GdMnO3 (Pnma) by HSEsol → formation energy -2.90 eV atom⁻¹
Cl3Sc (R-3) by r²SCAN0 → formation energy -2.52 eV atom⁻¹; vs measured: formation enthalpy -220.8 kcal/mol, or -2.394 eV/atom (298 K)
M'-O4TaY (P2/c) by SCAN → formation energy -3.56 eV atom⁻¹; vs measured: formation enthalpy -2067 kJ/mol (M' monoclinic, powder, 298 K, oxide melt solution calorimetry with literature oxide enthalpies)
TlCl (Pm-3m) by r²SCAN, corrected for spin-orbit coupling → formation energy -1.09 eV atom⁻¹; vs measured: formation enthalpy -204.1 kJ/mol (298 K)